First-principles data

In₃PAs₂ (space group I4̄m2, No. 119) | mBJ | hole effective mass (harmonic mean over directions) 0.136 m_0
B20 RuGe, at 4 GPa | DFT (LDA) | V/N 13.6 Å^3/atom
CdPO₃ (space group R3, No. 146), -1.2% uniaxial strain parallel to [0001] | DFT (PBEsol) | energy relative to the unstrained structure 0.358 meV atom⁻¹ | uniaxial stress (+ tensile, − compressive) -0.473 GPa
MgTe (space group F-43m) | DFT (PBEsol) | V/N 33.4 Å^3/atom; vs experimental value: MgTe (P63mc): volume 33.00 Å³/atom (diffraction)
cadmium zinc sulfide CdZnS₂ (space group P3m1, No. 156), lattice fixed to that of CdZnSe₂ | DFT (LDA) (remark: without LO-TO splitting) | highest optical phonon frequency at Γ 274 cm-1
Zr-Al compound ZrAl₈ (space group I4/mmm, No. 139) | PET-OMat-S (machine-learned potential) | V/N 17.1 Å^3/atom
fluorite-type magnesium fluoride (space group Fm3̄m, No. 225) | DFT (PBEsol) | static dielectric constant ε0 9.9; vs experimental value: MgF2 (phase not stated): static permittivity 5.5 (radar frequency)
MoNbS₃Se (space group P6̄m2, No. 187) | PBE+D3(BJ) | crystal density 5.429 g/cc | average nearest-neighbor distance ⟨dNN⟩ 2.453 Å | cell length a 3.251 Å | lattice constant c 24.33 Å | average distance from the Nb site to its 6 nearest neighbors 2.508 Å
scandium aluminum gallium nitride Sc₄AlGaN₆ (space group C2/m, No. 12), (001) biaxial strain, ε = +0.8% | DFT (PBEsol) | calculated band gap Eg 0.61 eV
TaNbIr2 (space group P4/mmm) | MACE-MPA-0 (machine-learned potential) | formation energy -0.56 eV per atom
Mg₃H₄O₅ (space group P3̄m1, No. 164), +0.8% uniaxial strain parallel to [11̄00] | PBE+D3(BJ) | calculated direct gap Eg,dir 4.050 eV
cobalt ruthenium silicide CoRuSi₂ (space group P4mm, No. 99) | DFT (PBE) (remark: doubtful: it includes the strain energy of another functional's geometry) | formation energy -0.42 eV per atom
indium(III) sulfide (space group R3̄c, No. 167), (0001) biaxial strain, ε = +0.8% | BLYP | energy relative to the unstrained structure 1.169 meV atom⁻¹ | avg. in-plane stress (+ = tension) 0.922 GPa
CsGeFI₂ (space group P4/mmm, No. 123) | PBE0 | calculated band gap Eg 1.91 eV
6H-GeC (space group P63mc), started as P63mc | WC (remark: doubtful: it includes the strain energy of another functional's geometry) | formation energy 0.42 eV per atom
zinc (space group R3̄m, No. 166) | PBEsol+D3(BJ) | DOS within ~0.2 eV of EF 0.309 states/eV per atom
Fe-Co-Pt compound Fe₃Co₁₀Pt (space group P3m1, No. 156), (0001) biaxial strain, ε = +1% | DFT (PBEsol) | ε⊥ (normal to the (0001) plane) -0.631 %
gallium aluminum arsenide GaAl₅As₆ (space group Pm, No. 6) | PET-MAD-S 1.6+D3(BJ) (machine-learned potential) | V/N 22.6 Å^3/atom
CuAlTe2 (space group I-42d), -2.4% uniaxial strain along [110] | DFT (PBEsol) | minimum optical phonon frequency ω_min at the Γ point (imaginary modes negative) 53.88 cm-1
lead bismuth selenide Pb₂Bi₂Se₅ (space group P3̄m1, No. 164) | hybrid DFT (HSE06) | calculated band gap Eg 0.85 eV
Si3Ge3N8 (space group R3) | DFT (PBE) (remark: doubtful) | hole effective mass (harmonic mean over directions) 1.520 m_0
WTeMo₂O₁₂ (space group I4mm, No. 107), (001) biaxial strain, ε = +3% | DFT (PBE) | energy relative to the unstrained structure 37.30 meV atom⁻¹ | avg. in-plane stress (+ = tension) 13.63 GPa
strontium iron oxide Sr₄Fe₄O₁₁ (space group Cmmm, No. 65) | DFT (PBEsol) | total magnetic moment per atom 0.75 μB/atom
CdI2, sheet, +3% biaxial strain in its plane | PBEsol+D3 | minimum optical phonon frequency ω_min at the Γ point (imaginary modes negative) 56.77 cm-1
FeAsP (space group P4₁2₁2, No. 92) | DFT (PBE) | cell length a 5.424 Å | lattice constant c 13.17 Å
GeSi₅N₈ (space group Pm, No. 6), [010]–[001] shear strain: +6.75% | DFT (PBEsol) | average nearest-neighbor distance ⟨dNN⟩ 1.742 Å | shortest N nearest-neighbour distance 1.720 Å | first-shell N bond distance (max.) 1.832 Å
strontium calcium zinc nitride SrCa₃Zn₂N₄ (space group Amm2, No. 38), (001) biaxial strain, ε = -0.75% | DFT (LDA) (remark: doubtful) | CBM effective mass 0.34 m_0
CoNi3Si8 (space group Pmmm) | GFN1-xTB (tight binding) | V/N 14.6 Å^3/atom
cubic perovskite cesium calcium fluoride, [110]–[001] shear strain: +3.38% | GW (G0W0@PBE) | calculated direct gap Eg,dir 10.46 eV
iron cobalt boride Fe₃CoB₄ (space group Imm2, No. 44) | DFT (PBE) | total magnetic moment per atom 0.54 μB/atom
zinc-blende ZnSe (space group F4̄3m, No. 216), (001) biaxial strain, ε = +0.5% | DFT (PBE) (remark: without LO-TO splitting) | highest optical phonon frequency at Γ 194 cm-1; vs experimental value: unstrained ZnSe (zincblende, F-43m): highest zone-centre phonon 207 cm⁻¹ (Raman scattering)
rubidium hexafluorophosphate (space group R3̄, No. 148) | DFT (PBEsol) | formation energy -2.86 eV per atom